First-principles data

At the SevenNet-l3i5 (machine-learned potential) level, Sc4O4TeSe (space group Cmmm) (remark: without LO-TO splitting) shows a maximum zone-center phonon frequency (no LO-TO splitting) of 589 cm⁻¹.
At the vdW-DF-cx level, tetragonal ordered CdS₀.₅Se₀.₅ (space group P4̄m2) (-3% biaxial strain in the (001) plane) (remark: without LO-TO splitting) shows a maximum zone-center phonon frequency (no LO-TO splitting) of 263 cm⁻¹.
According to DFT (PBEsol), vacancy-ordered double perovskite HfCs₂I₆ (+3% biaxial strain in the (110) plane, other dimensions held) (remark: without LO-TO splitting) has a maximum zone-center phonon frequency (no LO-TO splitting) of 151 cm⁻¹.
According to DFT-LDA, trigonal ordered In₀.₅Al₀.₅N (space group P3m1) (+1.5% biaxial strain in the (0001) plane) (remark: without LO-TO splitting) has a maximum zone-center phonon frequency (no LO-TO splitting) of 708 cm⁻¹.
According to MACE-MPA-0 (machine-learned potential), monoclinic In₂CuNi (space group P2/m) (remark: without LO-TO splitting) has a maximum zone-center phonon frequency (no LO-TO splitting) of 215 cm⁻¹.
Experiment gives NbLiO3 (R-3) a highest zone-centre phonon of 738 cm⁻¹ (powder, Raman scattering). According to DFT-LDA, ilmenite-type NbLiO₃ (remark: without LO-TO splitting) has a maximum zone-center phonon frequency (no LO-TO splitting) of 784 cm⁻¹.
According to MACE-MPA-0 (machine-learned potential), hexagonal Cu₄S₂TeSe (space group P6̄m2) (remark: without LO-TO splitting) has a maximum zone-center phonon frequency (no LO-TO splitting) of 186 cm⁻¹.
According to GFN1-xTB (tight binding), Ge3Si5 (space group Amm2) (remark: without LO-TO splitting) has a maximum zone-center phonon frequency (no LO-TO splitting) of 436 cm⁻¹.
At the DFT (PBEsol) level, orthorhombic AlGaAsSb (space group Pmm2) (remark: without LO-TO splitting) shows a maximum zone-center phonon frequency (no LO-TO splitting) of 343 cm⁻¹.
In the lab, AlAs (zinc blende, F-43m) shows a highest zone-centre phonon of 363 cm⁻¹ (Raman). At the GFN1-xTB (tight binding) level, wurtzite AlAs (space group P6₃mc) (remark: without LO-TO splitting) shows a maximum zone-center phonon frequency (no LO-TO splitting) of 343 cm⁻¹.
According to PET-OMAD-S (machine-learned potential), hexagonal GaTi₂B (space group P6₃/mmc) (remark: without LO-TO splitting) has a maximum zone-center phonon frequency (no LO-TO splitting) of 600 cm⁻¹.
At the DFT (PBEsol) level, tetragonal GaIn₂PSb₂ (space group I4̄m2) (+2% uniaxial strain along [001], other dimensions held) (remark: without LO-TO splitting) shows a maximum zone-center phonon frequency (no LO-TO splitting) of 279 cm⁻¹.
According to DFT-LDA, rhombohedral AlInPSb (space group R3m) (on the lattice of InAlAsSb) (remark: without LO-TO splitting) has a maximum zone-center phonon frequency (no LO-TO splitting) of 392 cm⁻¹.
According to SevenNet-l3i5 (machine-learned potential), orthorhombic Pd₂GeAl (space group C222) (remark: without LO-TO splitting) has a maximum zone-center phonon frequency (no LO-TO splitting) of 333 cm⁻¹.
At the DFT (PBEsol) level, cubic B₄Sb₃P (space group P4̄3m) (remark: without LO-TO splitting) shows a maximum zone-center phonon frequency (no LO-TO splitting) of 667 cm⁻¹.
At the SevenNet-l3i5 (machine-learned potential) level, InScO3 (space group Pm-3m) (remark: without LO-TO splitting) shows a maximum zone-center phonon frequency (no LO-TO splitting) of 619 cm⁻¹.
At the MACE-MPA-0 (machine-learned potential) level, an atomically thin sheet of CdI₂ (+4% biaxial strain in its plane) (remark: without LO-TO splitting) shows a maximum zone-center phonon frequency (no LO-TO splitting) of 120 cm⁻¹.
At the PET-OMAD-S (machine-learned potential) level, V2WMoSi8 (space group Cmm2) (remark: without LO-TO splitting) shows a maximum zone-center phonon frequency (no LO-TO splitting) of 425 cm⁻¹.
At the PET-MAD-S 1.6 (machine-learned potential) level, orthorhombic Pb₃S₂Se (space group Immm) (+1.5% uniaxial strain along [100], other dimensions held) (remark: without LO-TO splitting) shows a maximum zone-center phonon frequency (no LO-TO splitting) of 193 cm⁻¹.
At the r2SCAN meta-GGA level, rhombohedral Zn₂AsBr (space group R3m) (remark: without LO-TO splitting) shows a maximum zone-center phonon frequency (no LO-TO splitting) of 268 cm⁻¹.
According to Stillinger-Weber (force field), trigonal ordered Hg₀.₅Zn₀.₅Se (space group P3m1) (-1% uniaxial strain along [0001]) (remark: without LO-TO splitting) has a maximum zone-center phonon frequency (no LO-TO splitting) of 319 cm⁻¹.
According to DFT (PBE), orthorhombic GaInPAs (space group Pmm2) (+1% biaxial strain in the (100) plane) (remark: without LO-TO splitting) has a maximum zone-center phonon frequency (no LO-TO splitting) of 301 cm⁻¹.
At the r2SCAN meta-GGA level, Ta2O5 (space group Cmmm) (+1.5% biaxial strain in the (001) plane) (remark: without LO-TO splitting) shows a maximum zone-center phonon frequency (no LO-TO splitting) of 795 cm⁻¹.
At the SevenNet-l3i5 (machine-learned potential) level, trigonal MoTaVC₃ (space group P3m1) (remark: without LO-TO splitting) shows a maximum zone-center phonon frequency (no LO-TO splitting) of 625 cm⁻¹.